Simulation summary

[PET-OMAD-S (machine-learned potential)] orthorhombic AgAu2Pt3 in Amm2: formation energy = 0.0 eV/atom
[PET-OMAD-S (machine-learned potential)] γ-TiCu in P4/nmm: formation energy = -0.2 eV/atom; vs expt.: formation enthalpy = -22.2 kJ/mol (powder, calorimetry)
[r²SCAN] PtPd3Ni2Si3 in Amm2: formation energy = -0.7 eV/atom
[PET-OMAD-S (machine-learned potential)] TiVW2N2 in Imm2: formation energy = -0.7 eV/atom
[PBE] rhombohedral BiK2O6Sb in R3: formation energy = -1.3 eV/atom
[MACE-MPA-0 (machine-learned potential)] CuInHfO4 in Imma (remark: doubtful: the cells may differ in a second way, such as a distortion that only some of them made, so their differences needn't come from the stated change): formation energy = -2.1 eV/atom
[PBEsol] cubic HgTe in F-43m: formation energy = -0.2 eV/atom; vs expt.: formation enthalpy = -7.6 kcal/mol (298 K)
[r²SCAN+D3(BJ)] TaNbW2SSe7 in Pm: formation energy = -0.8 eV/atom
[PBE] monoclinic AlN6Sc3Y2 in C2: formation energy = -1.6 eV/atom
[PBE] monoclinic Cd6S5Se in Cm (remark: doubtful: it includes the strain energy of another functional's geometry): formation energy = -0.6 eV/atom
[PBE+D3(BJ)] monoclinic Hf3S4Se3TeZr in Cm: formation energy = -1.4 eV/atom
[PBEsol] monoclinic GeNi4Si2SnTi4 in Pm: formation energy = -0.7 eV/atom
[PBEsol] monoclinic NbO5V in P2/m: formation energy = -2.4 eV/atom
[r²SCAN] orthorhombic O6Si2Zr in C222 (remark: doubtful: it includes the strain energy of another functional's geometry): formation energy = -3.2 eV/atom
[rVV10] monoclinic S4SnZr in P2/m: formation energy = -1.0 eV/atom
[MACE-MPA-0 (machine-learned potential)] monoclinic O5PTa in C2/c: formation energy = -2.8 eV/atom
[PBEsol] rhombohedral Al2GaInO6 in R3: formation energy = -2.4 eV/atom
[PBE+D3(BJ)] orthorhombic KLaO6Si2 in Pmn21 (remark: doubtful: it includes the strain energy of another functional's geometry): formation energy = -2.6 eV/atom
[PET-MAD-S 1.6+D3(BJ) (machine-learned potential)] Re3Se4Cl in P-1: formation energy = -0.6 eV/atom
[PBE+D3(BJ)] tetragonal CO2V2 in I-4m2: formation energy = -1.2 eV/atom
[PBEsol] Au2P3 in C2/m: formation energy = -0.1 eV/atom; vs expt.: formation enthalpy = -97.5 kJ/mol (298 K, relative to white phosphorus)
[WC] monoclinic O4WZn in P2/c (remark: doubtful: it includes the strain energy of another functional's geometry): formation energy = -2.0 eV/atom; vs expt.: formation enthalpy = -1273.8 kJ/mol (monoclinic, 298 K)
[LDA] monoclinic CsK3O6Pb2 in Pm (remark: doubtful: it includes the strain energy of another functional's geometry): formation energy = -1.5 eV/atom
[PBEsol] In3NAs2 in P3m1: formation energy = 0.1 eV/atom
[r²SCAN] InAlN2 in Pna21: formation energy = -0.9 eV/atom
[PBE] orthorhombic NiSiTi (remark: doubtful: it includes the strain energy of another functional's geometry): formation energy = -0.8 eV/atom
[PBEsol] orthorhombic Se4SnW in Imma: formation energy = -0.3 eV/atom
[PBEsol] tetragonal Na2NbO6Ta in P4/mmm: formation energy = -2.6 eV/atom
[PET-OMAD-S (machine-learned potential)] tetragonal Al2GaP3 in I-4m2: formation energy = -0.5 eV/atom
[PBE] orthorhombic ordered Ge0.5Sn0.5O2 in Pmmm (remark: doubtful: it includes the strain energy of another functional's geometry): formation energy = -1.5 eV/atom
[RPBE] orthorhombic ordered Ge0.5Si0.5O2 in Pmn21 (remark: doubtful: it includes the strain energy of another functional's geometry): formation energy = -1.9 eV/atom
[revTPSS] CaMgSi2O6 in R-3 (remark: doubtful: it includes the strain energy of another functional's geometry): formation energy = -2.9 eV/atom; vs expt.: CaMgSi2O6 (diopside, C2/c): formation enthalpy = -3201.5 kJ/mol (298.15 K)